Computed values

PBEsol+SOC gives Fe1 Ga6 Zn6 in C2/m a computed electronic band gap of 0.00 eV.
DFT-r2SCAN predicts that Al1 Co4 Cu3 in Cm has a computed electronic band gap of 0.00 eV.
MS0 gives Ca1 Cd1 H1 P1 in P6_3mc (on the lattice of CaMgPH) a computed electronic band gap of 1.63 eV.
rev-vdW-DF2 predicts that HfSn3S6Se2 in P3m1 (+3% biaxial strain in the (10-10) plane) (remark: doubtful: the gap is so narrow that the bands may be crossed or inverted) has a computed electronic band gap of 0.10 eV.
rev-vdW-DF2 predicts that H1 In1 S1 in Pm has a computed electronic band gap of 1.65 eV.
DFT-PBEsol predicts that Al1 Ce2 Cu2 Ga5 in Amm2 has a computed electronic band gap of 0.00 eV.
When Mo (Im-3m) is measured, the band gap is 0 eV (a metal, no gap). DFT (LDA) gives Mo in Fd-3m a computed electronic band gap of 0.00 eV.
vdW-DF-C09 gives Al4 Ir1 Rh3 in P4/mmm (at 2.5 GPa) a computed electronic band gap of 0.00 eV.
When Pu1 S1 (Fm-3m) is measured, the band gap is 0.24 eV. HSEsol gives Pu1 S1 in P6_3/mmc (started as wurtzite) a computed electronic band gap of 0.00 eV.
HSE06+D3 predicts that SbSe2 in C2/m (+1% biaxial strain in the (001) plane) has a computed electronic band gap of 1.33 eV.
DFT-PBEsol predicts that Cd2 Cu4 Hf1 S8 Sn1 in Amm2 (+1.6% uniaxial strain along [100], other dimensions held) has a computed electronic band gap of 0.30 eV.
DFT-HSE06 gives Co3 Fe2 Ni1 Pt2 in I-4m2 a computed electronic band gap of 0.00 eV.
evGW@r2SCAN predicts that As2 Cd1 Rb4 in R-3m has a computed electronic band gap of 1.72 eV.
rVV10 predicts that Cd2SeTe in P3m1 (+3% shear strain between [0001] and [11-20]) has a computed electronic band gap of 0.00 eV.
DFT-PBEsol gives La1 O6 Pb2 Ta1 in C2/m a computed electronic band gap of 1.81 eV.
DFT-HSE06 gives Pd1 Sc1 Sn1 in P-62m a computed electronic band gap of 0.00 eV.